Simulation summary

1. Ga3PAsSb (space group P3m1), neutral Sb vacancy, supercell size: 24 atoms: PBEsol average outward relaxation of the first-neighbor shell around the defect -0.284 Å, largest displacement of a host atom 0.504 Å
2. hexagonal germanium dioxide, Bi-on-Ge substitution, dopant: Bi, 16.7%: WC net spin magnetisation per cell 1 Bohr magnetons, maximum site-projected spin moment 0.285 Bohr magnetons
3. Ba2F2ICl (space group P4mm): r2SCAN+D4 (remark: doubtful: it includes the strain energy of another functional's geometry) mixing energy relative to BaFI and BaFCl in the P4/nmm structure 21.06 meV per atom
4. ordered In0.5Ga0.5Sb (space group Cm): MACE-MPA-0 (machine-learned potential) cell volume per atom 32.8 Å³ per atom
5. In3Ga9Te2SeS9 (space group P31m), neutral Ga antisite on the S site (site 2 of 4), supercell size: 24 atoms: HSE06 (remark: doubtful) net spin magnetisation per cell 0.000 Bohr magnetons, maximum site-projected spin moment 0.000 Bohr magnetons
6. ordered Ga1.5Al0.5O3 (space group R3), neutral O vacancy (site 1 of 2), 40-atom simulation cell, with respect to the elemental phases: SevenNet-0 (machine-learned potential) E_f 5.13 eV
7. NaAgTaSbO6 (space group R3): PBEsol (remark: doubtful: it includes the strain energy of another functional's geometry) mixing energy relative to Ag2TaSbO6 and Na2TaSbO6 in the R-3 structure -1.140 meV per atom
8. ordered W0.5Mo0.5S2 (space group Pm), free-standing 2D crystal, layer count 2: PBE+D3(BJ) energy of cleavage 0.56 J/m²
9. Fe2AlB2 (space group Cmmm): PBEsol lattice constant a 2.894 Å, lattice parameter b 11.00 Å, c 2.795 Å; vs observed: a = 2.924, b = 11.033, c = 2.87 Å (polycrystal, on the paper's own axes)
10. Sc3In2GaN6(010) (space group C2/m), 14.4 Å thin film: r²SCAN ionization energy 4.17 eV
11. delta-Al3Ni2, neutral Ni vacancy, supercell size: 30 atoms: SCAN mean density of states in a window of roughly ±0.4 eV centred on EF 0.307 states/eV per atom
12. ordered Mo0.5W0.5Se2 (space group P-3m1), Sb-on-Se substitution (site 2 of 4), sublattice concentration 1/24: PBE+D3(BJ) (remark: doubtful) c 25.53 Å